SrCu2P2 [I4/mmm] by GGA-PBEsol (remark: without LO-TO splitting) -> ω_max(Γ) 322 1/cm
NbSiC [P4/nmm] by r2SCAN+SOC -> computed energy band gap 0.00 eV
sodium plumbite (Na2PbO2) [I4/mmm], on the lattice of Na2HgO2 by GGA-PBE -> density of states N(E) averaged over approximately EF ± 0.2 eV 0.292 states/eV per atom
rock-salt lanthanum monosulphide, -1.6% biaxial strain in the (001) plane by GGA-PBE (remark: without LO-TO splitting) -> ω_max(Γ) 274 1/cm
NaCl-type lutetium monosulfide, +1.5% biaxial strain in the (001) plane by GGA-PBEsol -> average volume per atom 19.2 Å3/atom; vs measured: unstrained LuS (Fm-3m): volume = 19.21 Å³/atom (diffraction)
ordered PbSe0.5S0.5 [P4/mmm] by GGA-PBEsol -> density ρ 8.031 g/cm³, average distance from each atom to its closest neighbor 3.006 Å, mean separation ⟨d⟩ between selenium and its 6 closest neighbors 3.006 Å, mean separation ⟨d⟩ between sulfur and its 6 closest neighbors 3.006 Å
NaYSe2 [R-3m] by PET-OMAD-S (machine-learned potential) -> C44 21.74 GPa, Voigt-Reuss-Hill Poisson ratio ν_VRH 0.234, polycrystalline longitudinal elastic wave velocity vl 3.987 km/s, isotropic aggregate VS 2.348 km/s, Debye temperature (elastic) 265.1 K
antifluorite dimagnesium silicide, -2.4% uniaxial strain along [111] by GGA-PBE -> average volume per atom 21.3 Å3/atom; vs measured: unstrained Mg2Si (Fm-3m): volume = 21.22 Å³/atom (diffraction)
aluminium antimonide (AlSb) [F-43m], +1.5% uniaxial strain along [110] by GGA-PBE -> average volume per atom 30.5 Å3/atom; vs measured: unstrained AlSb (F-43m): volume = 28.86 Å³/atom (diffraction)
tantalum monophosphide (TaP) [P6_3/mmc] by r²SCAN -> average volume per atom 15.7 Å3/atom
spinel-type lithium orthomolybdate by GGA-PBEsol -> Voigt-Reuss-Hill Poisson ratio ν_VRH 0.273, polycrystalline longitudinal elastic wave velocity vl 5.617 km/s, isotropic aggregate VS 3.139 km/s, Debye temperature (elastic) 474.0 K
B2 YAu [Pm-3m] by GGA-PBEsol -> bulk modulus K 96 GPa